HSEsol run on Cs3Mn2CrF12 (Amm2, #38) finished: largest spin moment on one atom = 3.276 μB
DFT (PBE) run on Ag2As2S3Te3 (Cm), -0.5% biaxial strain in the (001) plane finished: density of states within about 0.2 eV of the Fermi level = 0.366 states/eV per atom, energy relative to the unstrained cell = 0.243 meV/atom, mean in-plane stress, positive in tension = -0.135 GPa
DFT (r2SCAN) run on HoAgTe2 (I41/amd, #141) (remark: doubtful: it includes the strain energy of another functional's geometry) finished: formation energy = -1.08 eV per atom
revPBE run on Zr3Al3C5 (P63/mmc, #194) finished: density of states within about 0.4 eV of the Fermi level = 0.094 states/eV per atom
DFT (PBEsol) run on klockmannite CuSe (P63/mmc, #194), under uniaxial strain of +2% in the [0001] direction finished: mean transverse strain = -0.257 %
rVV10 run on SnSSe (P-3m1, #164) finished: volume = 25.3 Å³ per atom
DFT (PBE) run on ScSbSeTe2, 2D sheet, +2.4% in-plane biaxial strain (remark: without LO-TO splitting) finished: highest zone-center phonon frequency = 222 cm⁻¹
r2SCAN+rVV10 run on marcasite-type NiSb2, -0.8% (010) biaxial strain finished: calculated band gap = 0.00 eV
DFT (PBE) run on CaFCl (P4/nmm, #129), -0.75% (001) biaxial strain (remark: doubtful) finished: hole mass (harmonic mean over directions) = 5.572 m_e
PET-OMat-S (machine-learned potential) run on PdNiSn2 (Pmc21) finished: shear modulus (Hill average) = 31.40 GPa, Young's modulus (Hill average) = 85.16 GPa, Poisson's ratio (Hill average) = 0.356, longitudinal speed of sound in a polycrystal = 3.938 km/s, transverse speed of sound in a polycrystal = 1.862 km/s, elastic Debye temperature = 236.1 K
DFT (PBE) run on GeSnO3 (Amm2, #38) (remark: without LO-TO splitting) finished: highest zone-center phonon frequency = 658 cm⁻¹
DFT (PBE) run on HfGeO4 (P-4m2, #115), same cell size and shape as HfZrO4 finished: mean distance to the nearest neighbour = 2.013 Å, mean distance from the Ge site to its 4 nearest neighbours = 1.999 Å
PET-OMAD-S (machine-learned potential) run on In4AlAs5 (R3m) finished: volume = 27.1 Å³ per atom
Stillinger-Weber (force field) run on wurtzite CdTe (P63mc, #186), under biaxial strain of -3% in the (0001) plane, other dimensions fixed finished: energy relative to the unstrained cell = 13.73 meV/atom, mean in-plane stress, positive in tension = -2.248 GPa
DFT (r2SCAN) run on alpha-AgSbS2 (C2/c, #15), under uniaxial strain of +0.75% in the [001] direction finished: longest distance from Ag to its first shell of neighbours = 2.636 Å, mean transverse strain = -0.288 %
DFT (r2SCAN) run on In2SeS, 2D sheet, +1.2% in-plane biaxial strain (remark: doubtful) finished: electron affinity = 4.56 eV
PET-OMAD-S (machine-learned potential) run on TaNbP2 (R-3m, #166) finished: formation energy = -0.59 eV per atom
hybrid DFT (HSE06) run on Ba2ZrTiO6 (P4mm) (remark: doubtful: the cell may not be fully relaxed) finished: calculated band gap = 3.35 eV [measured: Ba2ZrTiO6 (alloy, Pm-3m): band gap 3.3 eV (diffuse reflectance)]
DFT (PBEsol) run on Ga2SeS, 2D sheet, +3% in-plane biaxial strain (remark: doubtful) finished: ionization potential = 5.81 eV
PBE+D3(BJ) run on CdZnSeTe (Pmm2, #25) (remark: without LO-TO splitting) finished: highest zone-center phonon frequency = 186 cm⁻¹
LAK run on Ni3Sn-type Ti3In (remark: doubtful) finished: density of states within about 0.2 eV of the Fermi level = 0.696 states/eV per atom
DFT (PBEsol) run on Ta2VC3 (P-3m1), -0.8% uniaxial strain along [0001] finished: density of states within about 0.2 eV of the Fermi level = 0.405 states/eV per atom
MACE-MPA-0 (machine-learned potential) run on Mn3CoNi4 (Cmmm, #65) (remark: doubtful: it relaxed to a cell whose proportions differ from the given one's by over 8%) finished: shear modulus (Hill average) = 83.52 GPa, Young's modulus (Hill average) = 207.2 GPa
DFT (PBE) run on rock-salt HfN finished: bulk modulus = 272 GPa [measured: bulk modulus 306 GPa (rock salt)]